Computed values

According to LC-ωPBE, monoclinic Rb3Nb2AsSe11 [No. 9] (r2SCAN+rVV10 optimized structure) has a theoretical energy gap of 6.51 eV.
At the r2SCANh level, BiPS4 [Ibca] shows a volume of 24.8 Å³/atom. Measurements on it find a volume of 24.13 Å³/atom (diffraction).